Within hybrid DFT (HSE06), Ga3Al3B2As8 [R3m] is found to have a calculated min. direct gap of 0.872 eV and a hole conductivity effective mass (directional harmonic mean) of 0.232 m_0.
6H-ZnS [P63mc] was studied in r2SCANh, where its calculated min. direct gap equals 3.423 eV. In the lab, it shows a band gap of 3.84 eV (6H).
Within AM05, NaTlBa2Br6 [R3] is found to have a calculated min. direct gap of 4.125 eV.
Be₂SSe [No. 122] was studied in DD-r2SCANH, where its calculated min. direct gap equals 4.237 eV.
Within hybrid DFT (HSE06), Cu2ZnSnSeTe3 [Cm] (remark: doubtful) is found to have a calculated min. direct gap of 0.568 eV.
Al₂In₃AsSb₄ [No. 160] ((0001)-plane biaxial strain: -1.5%) was studied in hybrid DFT (HSE06), where its calculated min. direct gap equals 0.352 eV.
BaCaPH [P63mc] was studied in hybrid DFT (HSE06), where its calculated min. direct gap equals 2.488 eV.
Within hybrid DFT (HSE06), AlAgS₂ [No. 166] is found to have a calculated min. direct gap of 3.146 eV. In experiments on AlAgS2 (I-42d), the band gap is 3.13 eV (single crystal, room-temperature gap).
HgCdSeTe [No. 160] ((0001)-plane biaxial strain: +2%) was studied in hybrid DFT (HSE06), where its calculated min. direct gap equals 0.250 eV, its elastic strain energy equals 6.246 meV/atom and its half-trace of the in-plane stress tensor (compression negative) equals 1.522 GPa.
AlInAsSb [No. 25] was studied in r2SCAN-L, where its calculated min. direct gap equals 0.433 eV.
Zn₂CdS₃ [No. 119] ((001)-plane biaxial strain: +2.25%) was studied in DFT (r2SCAN), where its calculated min. direct gap equals 2.119 eV.
AlKSe₂O₈ [No. 12] was studied in DD-r2SCANH, where its calculated min. direct gap equals 8.280 eV.
Within WC, Ta₂LuYO₈ [No. 5] is found to have a calculated min. direct gap of 4.146 eV.
Within rVV10, CaGe₃S₄ [No. 6] ((010)-plane biaxial strain: +2.4%) is found to have a calculated min. direct gap of 0.797 eV.
CaNa2S2 [P-3m1] was studied in r2SCAN+rVV10, where its calculated min. direct gap equals 3.617 eV.
4H-SnS₂ (+0.75% shear deformation between [11̄00] and [112̄0]) was studied in HISS+SOC, where its calculated min. direct gap equals 2.832 eV. In experiments on unstrained SnS2 (CdI2 type, P-3m1), the smallest direct gap is 2.88 eV (single crystal, forbidden direct transitions, optical absorption).
MgZn3Se3Te [P3m1] (+0.5% biaxial strain in the (11-20) plane) was studied in DD-r2SCANH, where its calculated min. direct gap equals 1.908 eV.
Within B3LYP, AlAuTe₂ [No. 122] is found to have a calculated min. direct gap of 1.237 eV.
Within MN12-SX, HgTl₂SiSe₄ [No. 121] ((100)-plane biaxial strain: +1.5%) is found to have a calculated min. direct gap of 1.900 eV.
ZnPb₃STe₃ [No. 38] was studied in optB86b-vdW, where its calculated min. direct gap equals 0.822 eV.
MoInO₄F [No. 12] (uniaxial strain ε = +3% along [001]) was studied in DFT-PBEsol, where its calculated min. direct gap equals 3.936 eV.
3R-MoTe₂ [No. 160] was studied in GW (G₀W₀@r2SCAN), where its calculated min. direct gap equals 1.421 eV. When MoTe2 (P63/mmc) is measured, the smallest direct gap is 1.06 eV (roughly, as the A exciton's energy, at an unstated temperature, by spectroscopic ellipsometry, on exfoliated multilayer flakes).
Within DD-RSH-CAM, cubic SnO₂ [No. 205] (uniaxial strain ε = +0.5% along [111]) is found to have a calculated min. direct gap of 3.806 eV. Experimentally, unstrained SnO2 (P42/mnm) has a band gap of 3.6 eV (300 K, optical).
Within hybrid DFT (HSE06), AuBSe₂ [No. 122] is found to have a calculated min. direct gap of 1.584 eV.
Mg2BeZnS4 [R3m] (on the lattice of Mg2BeCdS4) was studied in hybrid DFT (HSE06), where its calculated min. direct gap equals 3.764 eV.
Within evGW@r2SCAN, SbTeS₂ [No. 1] (lattice fixed to that of AsTeS₂) is found to have a calculated min. direct gap of 1.224 eV.
Within hybrid DFT (HSE06), Cu2ZnSnSe3Te [Cm] (+2.4% biaxial strain in the (001) plane, other dimensions held) (remark: doubtful) is found to have a calculated min. direct gap of 0.487 eV.
Within HISS+SOC, AuRb₂H₅ [No. 107] ((001)-plane biaxial strain: +1.2%) is found to have a calculated min. direct gap of 2.928 eV, an elastic strain energy of 0.399 meV/atom and a half-trace of the in-plane stress tensor (compression negative) of 0.266 GPa.
Within hybrid DFT (HSE06), AlGa₂InSb₄ [No. 8] is found to have a calculated min. direct gap of 0.879 eV.
ScYGe₂O₇ [No. 5] (biaxially strained by -2.4% in the (001) plane, cell otherwise fixed) was studied in DFT (LDA), where its calculated min. direct gap equals 4.305 eV.
Within HSE06+D3, GaBNAs [P-6m2] (at 1 GPa) is found to have a calculated min. direct gap of 0.584 eV.
Within DD-PBE0, Mg₂SSe [No. 115] (uniaxial strain ε = +1.2% along [001]) is found to have a calculated min. direct gap of 4.330 eV.